HSE06 gives the (010) surface of SrMgH4 [Cmc21] (19.9 Å film) an E_vac − E_CBM of 1.66 eV.

PBEsol predicts that hexagonal YH3O3 [P63/m] has an average volume per atom of 8.4 Å³/atom. When it is measured, the volume is 8.59 Å³/atom (diffraction).

HSE06 predicts that the (11-20) facet of HfZnN2 [P3m1, no. 156] (9.7 Å thick layer) has a computed Eg of 3.12 eV.

PBEsol+DMFT gives Co4SrO8 [R-3m, no. 166] a largest screened d-shell local moment in the paramagnetic phase of 0.657 Bohr magnetons and a largest instantaneous d-shell magnetic moment of 1.420 Bohr magnetons.

HSE06 predicts that Cd substituting for Ag in LaAgOSe [P4/nmm] (1 in 8) has a computed largest gap near EF of 1.760 eV and a computed highest occupied to lowest unoccupied eigenvalue gap of 0.000 eV.

AM05 gives the (001) facet of Cu2NiLa [P-1, no. 2] (18.0 Å thick layer) a computed Eg of 0.00 eV.

r²SCAN+SOC gives the (100) facet of RhLaMgSi2 [I-4m2, no. 119] (4.1 Å thick layer) (remark: doubtful: it includes the strain energy of another functional's geometry) a surface energy of 1.25 J/m2.

HSEsol predicts that NiNb8 [I4/mmm, no. 139] has a density of states within about 0.2 eV of the Fermi energy of 0.732 states/eV per atom.

HSE06 predicts that the (110) facet of CuCaO2 [Cmmm, no. 65] (8.1 Å thick layer) (remark: doubtful) has a work function φ of 6.37 eV.

r²SCAN+D3(BJ) predicts that VNb3S8 [Imm2, no. 44] has a ΔHf of -1.24 eV/atom.

r2SCAN gives a phosphorus-on-boron substitution in orthorhombic ruthenium diboride (1 of 16 replaced) a lattice parameter a of 2.913 Å, a b-axis length of 4.714 Å, a c of 4.064 Å, a ⟨d⟩ from the doped site to its 3 NNs of 2.041 Å and a volumetric strain based on volume per atom of 3.749 %.

HSE06 gives Zn2AgPd [P4/mmm, no. 123] a density of states within about 0.4 eV of the Fermi energy of 0.264 states/eV per atom.